Simulation summary

1. elpasolite AlLiK₂F₆: PBE0@PBE computed band gap 10.49 eV
2. ZrTiN2 (P-6m2), (11-20) surface, 6.1 Å film: LDA computed band gap 0.00 eV
3. Fe₄ZrBaP₄ (C2/m), (010) surface, t_film = 5.7 Å: PBE (remark: doubtful) computed band gap 0.00 eV
4. InS (indium monosulfide) (C2/m), freestanding sheet, 5-layer-thick film: LDA computed band gap 1.18 eV [measured: bulk InS (orthorhombic, Pnnm): band gap = 2.07 eV (4.2 K)]
5. PdRuGe₂ (Pmn2₁), (010) surface, t_film = 5.8 Å: r²SCAN computed band gap 0.00 eV
6. Zn₄CdMg₃O₈ (R3̄m): PBEsol computed band gap 0.94 eV
7. HfZr2CN2 (I4mm), (110) surface, 6.9 Å film: LDA computed band gap 0.00 eV
8. wurtzite ZnS (P63mc): PBE0@PBE computed band gap 4.21 eV [measured: band gap = 3.87 eV]